Task: estimate the HSE06+D3(BJ) result for Mo2Re2S7Se in P3m1, #156 (at 1 GPa).
Answer: volume 16.6 Å³/atom

Task: estimate the HSE06 result for SrP6 in Fddd, #70 (at 1 GPa).
Answer: theoretical band gap 0.00 eV

Task: estimate the rMS-RPBEl result for B2 PdAl.
Answer: theoretical band gap 0.00 eV

Q: What does WC give for calcium squarate (CaC4O4) in I41/amd, #141 (remark: doubtful: it includes the strain energy of another functional's geometry)?
A: The energy of formation is -1.17 eV/atom.

Q: What does PET-OMat-S (machine-learned potential) give for Ni7Sb in Fm-3m, #225?
A: The volume is 11.8 Å³/atom.

Q: What does r2SCAN give for VFe2 in I4/mmm, #139 (remark: doubtful)?
A: The theoretical band gap is 0.00 eV.

Q: What does mBEEF give for Au2CuAl4 in C2/m, #12 (at 1 GPa)?
A: The density of states within about 0.2 eV of the Fermi level is 0.274 states/eV per atom.

Q: What does r2SCAN give for BeCd3S4 in I-42m (+2% uniaxial strain along [110])?
A: The theoretical band gap is 2.09 eV.

Q: What does HSE06 give for In5Ga2PSb6 in R3m, #160 (biaxially strained by -2% in the (0001) plane)?
A: The theoretical band gap is 0.00 eV.

Q: What does rev-vdW-DF2 give for Hg3GeO4 in P1, #1 (biaxially strained by +1.5% in the (100) plane) (remark: doubtful)?
A: The hole mass (harmonic mean over directions) is 1.155 m_e.

Q: What does MS1 give for Cd3Zn2Se2Te3 in Imm2, #44 (remark: doubtful: it includes the strain energy of another functional's geometry)?
A: The energy of formation is -0.50 eV/atom.

Task: estimate the HSE06 result for Z-phase NbCrN (biaxially strained by +0.8% in the (100) plane).
Answer: theoretical band gap 0.00 eV

Q: What does r2SCAN give for ε-dititanium nitride in P42/mnm, #136 (biaxially strained by +1.2% in the (100) plane)?
A: The density of states within about 0.2 eV of the Fermi level is 0.462 states/eV per atom, the energy relative to the unstrained cell is 3.806 meV/atom and the mean in-plane stress, positive in tension is 4.164 GPa.

Q: What does PBEsol give for bismuth (Bi) in Im-3m, #229?
A: The volume is 29.9 Å³/atom.
Experiment gives Bi (R-3m) a volume of 35.38 Å³/atom (diffraction).

Task: estimate the r²SCAN+rVV10 result for MgHf2Ni4Al in P-3m1, #164.
Answer: density of states within about 0.2 eV of the Fermi level 0.599 states/eV per atom

Task: estimate the PBEsol result for SnMg2F6 in P-62m, #189 (+0.5% strain applied along the [0001] axis).
Answer: energy relative to the unstrained cell 0.012 meV/atom and uniaxial stress, positive in tension 0.408 GPa

Task: estimate the PBEsol result for zirconium dodecaboride (ZrB12) in Fm-3m, #225 (+2.4% equibiaxial strain in (111), other strain components zero).
Answer: lowest optical phonon at the zone centre (negative if imaginary) 170.6 cm⁻¹

Task: estimate the r2SCAN result for Ga7N2P2As3 in R3m, #160 (+3.6% shear deformation between [0001] and [1-100]).
Answer: mean distance to the nearest neighbour 2.206 Å, shortest distance from As to its first shell of neighbours 2.351 Å and longest distance from As to its first shell of neighbours 2.441 Å

Q: What does HSE06 give for NdMgPO in R-3m, #166 (biaxially strained by +1.6% in the (11-20) plane)?
A: The theoretical band gap is 2.36 eV.

Q: What does BEEF-vdW give for IrPtCuAl3 in Pmm2, #25?
A: The theoretical band gap is 0.00 eV.

Q: What does HSE06+D3 give for In7GaSe4S4 in P3m1 (+0.75% uniaxial strain along [0001])?
A: The volume is 28.1 Å³/atom.

Task: estimate the optPBE-vdW result for LuAlH6 in R-3m, #166.
Answer: mean electron mass 0.29 m_e

Q: What does MACE-MPA-0 (machine-learned potential) give for CoPtNi3Al3 in P4mm, #99?
A: The elastic constant C44 is 118.0 GPa, the Poisson's ratio (Hill average) is 0.330, the longitudinal speed of sound in a polycrystal is 5.608 km/s, the transverse speed of sound in a polycrystal is 2.826 km/s and the elastic Debye temperature is 409.7 K.

Task: estimate the HSEsol+SOC result for CaCu2Sn2 in P4/nmm, #129.
Answer: density of states within about 0.2 eV of the Fermi level 0.337 states/eV per atom